Calculations on the hafnium nickel silicide Hf₃Ni₂Si₃ (Cmcm) ((001) biaxial strain, ε = -3%) with PBE yield a D(E) averaged from about 0.4 eV below to about 0.4 eV above E_F of 0.515 states/eV per atom.
Calculations on SiC (R3̄m) (uniaxial [112̄0] strain of -0.8%) with MEAM (force field) yield a cell volume per atom of 10 Å^3/atom. In experiments on unstrained SiC (R3m), the volume is 10.33 Å³/atom (diffraction).
Calculations on InAlN2 (P3m1) (+1.5% uniaxial strain along [0001], other dimensions held) with MACE-MPA-0 (machine-learned potential) yield a softest optical mode frequency at q = 0 (negative if unstable) of 138.5 1/cm.
With PBE+D3(BJ), we obtain for Si₂GeN₄ (P2₁/m) a CBM effective mass of 0.43 m0.
With PBE0@PBE, we obtain for InAuP₂O₆ (C2) a calculated lowest direct band-gap energy E_dir of 2.630 eV.
Calculations on rocksalt ZrN with PBE yield a cell volume per atom of 12 Å^3/atom. Experimentally, it has a volume of 11.99 Å³/atom (diffraction).
Calculations on chalcopyrite AgGaSe2 (I-42d) with PET-OMat-S (machine-learned potential) yield a formation enthalpy of -0.5 eV atom⁻¹. When it is measured, the formation enthalpy is -239.4 kJ/mol (298 K, EMF).
With PBE, we obtain for the tantalum vanadium sulfide TaVS₅ (C2/m) a calculated density of 3.181 g/cc, a nearest-neighbor distance averaged over all atoms of 2.239 angstrom, an a-axis length of 14.07 angstrom, a lattice constant b of 7.784 angstrom, a c-axis lattice parameter of 7.529 angstrom and a conventional unit cell angle β of 96.61 degrees.